First-principles data

Crystal, Symmetry, System, Theory, Remark, Result, observed
Ru2CoPtSi8, R3m, -, r2SCAN, -, calculated energy band gap 0.00 eV, -
Zn2CdMg2O5, "R3m, rhombohedral", "ε_[0001] = +1.5%, uniaxial", r2SCAN, -, lattice parameter a 3.263 Å; lattice parameter c 41.42 Å; ρ 4.849 g/cm3; average nearest-neighbor distance 1.990 Å; shortest bond length from O to its first coordination sphere 1.952 Å; largest O–ligand distance in the first coordination shell 2.221 Å, -
Sn2GeSiO8, I-4, -, SevenNet-l3i5+D3(BJ) (machine-learned potential), without LO-TO splitting, highest phonon wavenumber at q = 0 (without LO–TO splitting) 844 cm-1, -
β-CrPO4, Cmcm, -3% biaxial strain in the (001) plane, PBE0, not the ground state, calculated energy band gap 4.47 eV, -
TiAl, P-6m2, +3% biaxial strain in the (0001) plane, PBEsol, -, mean atomic volume 17.0 Å³ per atom, -
Co2NiIn, I4/mmm, -, rVV10, -, net spin moment 0.80 μB/atom, -
NbHfC2, "P-6m2, hexagonal", -, PBE, -, E_form -0.19 eV atom⁻¹, -
FeRu, "Cm, monoclinic", +1% (001) biaxial strain, MACE-MPA-0 (machine-learned potential), -, strain energy 1.846 meV atom⁻¹; mean biaxial stress (tension positive) 2.263 GPa, -
SnGe3O8, "C2/m, monoclinic", -, PBE, -, calculated Eg^dir 0.893 eV, -
TaW3Si3Ge, Pmm2, -, PBEsol, -, D(E) averaged from about 0.2 eV below to about 0.2 eV above EF 0.521 states/eV per atom, -
1T-SnSSe, -, -, LDA (VWN), -, calculated energy band gap 0.59 eV, "SnSSe (alloy, P-3m1): band gap 1.59 eV (nanostructure, diffuse reflectance)"
AlCeGe, "I4_1md, tetragonal", "ε_[100] = -1.5%, uniaxial", PBEsol, -, mean atomic volume 21.5 Å³ per atom, -